Compound; Symmetry; System; Functional; Result; measured
NiTeBr; R3m; -; hybrid DFT (HSE06); theoretical E_gap 0.00 eV; -
KBaBi; P-62m; -; hybrid DFT (HSE06); "theoretical Eg^dir 0.753 eV; hole conductivity effective mass (directional harmonic mean) 0.255 m₀"; -
PbS; P6₃mc; -1% equibiaxial strain in (0001); r²SCAN-L; electron effective mass 0.21 m₀; unstrained PbS (halite, Fm-3m): electron mass = 0.16 m_e
NS; P2₁/c; -; GW (G0W0@HSE06); theoretical E_gap 4.75 eV; -
Ag₃P₁₁; Cm; +2% equibiaxial strain in (100); PET-OMat-S (machine-learned potential); atomic volume 21.4 Å³/atom; unstrained Ag3P11 (Cm): volume = 20.31 Å³/atom (diffraction)
CuCo₂Ti₃; P-3m1; -; DFT-PBEsol; formation enthalpy -0.29 eV atom⁻¹; -
NaCl-type CdTe; -; uniaxially strained by -0.8% along [001]; rMS-RPBEl; atomic volume 28.0 Å³/atom; unstrained CdTe (F-43m): volume = 34.01 Å³/atom (diffraction)
zinc blende MgTe; -; P = 1.5 GPa; MGGAC; hole conductivity effective mass (directional harmonic mean) 0.537 m₀; -
NbCo2Si; Fm-3m; -; DFT (r2SCAN); net magnetization 0.73 μ_B/atom; -
PtSn₂Te₆; P-3m1; -; rev-vdW-DF2; K0 52 GPa; -
Pd₄SrBa₃Te₄; C2; -0.75% equibiaxial strain in (010); MACE-MPA-0 (machine-learned potential); "E(ε) − E(0) 0.770 meV per atom; avg. in-plane stress (+ = tension) -0.561 GPa"; -
Ni₂PtCo₃Fe₂; Cmmm; -; DFT-PBEsol; formation enthalpy -0.06 eV atom⁻¹; -